Q: What does PBE+D3(BJ) give for delafossite InAgO2 [R-3m, No. 166]?
A: The mean atomic volume is 15 A^3/atom.
In experiments on it, the volume is 14.63 Å³/atom (diffraction).

Q: What does r²SCAN give for tetragonal NbTiBa2O6 [P4/mmm, No. 123] (biaxial ε∥ = +2%, (001) plane)?
A: The electronic density of states near the Fermi level (within about 0.2 eV) is 0.230 states/eV per atom.

Q: What does SevenNet-0 (machine-learned potential) give for antiperovskite GaCr3N (-3.6% biaxial strain in (001), no Poisson relaxation)?
A: The ΔE vs. the undeformed cell is 57.08 meV atom⁻¹ and the mean in-plane stress (negative in compression) is -25.90 GPa.

Q: What does PBEsol give for tetragonal TaHfPb2O6 [P4/mmm, No. 123] (biaxial ε∥ = -1%, (001) plane)?
A: The cell length a is 4.038 Å, the unit-cell edge length c is 8.194 Å, the calculated density is 10.81 g/cm³, the mean NN distance is 2.180 Å, the shortest O–neighbor distance in the first coordination shell is 2.000 Å and the first-shell O bond distance (max.) is 2.097 Å.